formula & symmetry & case & theory & result & experiment \\
\hline
o-silicon phosphide & - & - & r²SCAN+D3(BJ) & calculated band gap 1.40 eV & band gap = 1.71 eV \\
HfZrMo4O16 & C2/m & +2% uniaxial strain along [100] & PET-OMAD-S (machine-learned potential) & volume 16.7 Å³ per atom & - \\
tetragonal CaZrN$_{2}$ & No. 129 & - & HSE06 & volume 16.0 Å³ per atom & - \\
orthorhombic GaAl$_{4}$PAs$_{4}$ & No. 44 & lattice parameters set to InAl$_{4}$PAs$_{4}$ values & HSE06 & calculated band gap 2.11 eV & - \\